Simulation summary

VSe2 (space group Cmce), 2D sheet, 4 layers thick by LDA => vacuum work function 5.78 eV [experimental value: VSe2 (P-3m1): work function = 5 eV (film, 1 layer, 300 K, synchrotron photoemission)]
Ti2InN(11-20) surface (space group R3m), 7.6 Å thin film by GGA-PBEsol => vacuum work function 3.53 eV
VSe5, Ti substituting for V in a sheet, 1 in 6 by HISS (remark: doubtful: this k-mesh is coarse for a metal) => vacuum work function 4.53 eV
MoRu3Al2(110) surface (space group P4/mmm), 6.3 Å thin film by LDA => vacuum work function 4.85 eV